Computed values

CsBaNiO3 (Cmce) was studied in PBE+U, where its largest spin moment on one atom equals 1.970 μB.
An ultrathin sheet of Cu<sub>2</sub>MnBr<sub>6</sub> was studied in PBE (remark: doubtful), where its largest spin moment on one atom equals 3.361 μB.
In the lab, unstrained CsMnI3 (P63/mmc) shows an ordered moment of 3.7 μB (powder, for Mn, neutron diffraction). Within LDA, cesium manganese iodide (CsMnI<sub>3</sub>) (P6<sub>3</sub>/mmc, hexagonal) (shear strain of +1.2% between the [1-100] and [0001] directions) is found to have a largest spin moment on one atom of 4.202 μB, an energy relative to the unstrained cell of 0.081 meV/atom and a shear stress of 0.053 GPa.
Within rev-vdW-DF2, BiCoO<sub>2</sub>S (Pmm2, orthorhombic) is found to have a largest spin moment on one atom of 1.782 μB.
La2FeAlO6 (R-3) (-1.2% uniaxial strain along [1-100]) was studied in PBEsol (remark: doubtful: the run may have ended in a false, metastable or unconverged electronic or spin state), where its largest spin moment on one atom equals 0.880 μB and its energy relative to the unstrained cell equals 0.329 meV/atom.
Pb<sub>3</sub>V<sub>2</sub>Ge<sub>4</sub>O<sub>14</sub> (P321, trigonal) was studied in PBE+U, where its largest spin moment on one atom equals 1.860 μB.
Within PBE+U, RbCoCrF<sub>6</sub> (C2/m, monoclinic) is found to have a largest spin moment on one atom of 2.930 μB.
CdS<sub>2</sub>V<sub>2</sub>O<sub>10</sub> (Fddd, orthorhombic) was studied in r2SCAN, where its largest spin moment on one atom equals 1.880 μB.
Fe<sub>2</sub>S<sub>3</sub>O<sub>9</sub> (P6<sub>3</sub>/m, hexagonal) was studied in PBE+U, where its largest spin moment on one atom equals 4.290 μB.
Within PBE+U, Ca<sub>4</sub>Fe<sub>9</sub>O<sub>17</sub> (C2, monoclinic) is found to have a largest spin moment on one atom of 4.290 μB.
Experimentally, SrLaFeO4 (K2NiF4 type, I4/mmm) has an ordered moment of 4.96 μB (single crystal, for Fe). SrLaFeO<sub>4</sub> (Cmcm, orthorhombic) was studied in PW91 (remark: doubtful), where its largest spin moment on one atom equals 3.115 μB.
Within PBEsol, CoZn5O6 (P3m1) (+2% biaxial strain in the (0001) plane, other dimensions held) is found to have a largest spin moment on one atom of 2.541 μB, an energy relative to the unstrained cell of 8.676 meV/atom and a mean in-plane stress, positive in tension of 5.996 GPa.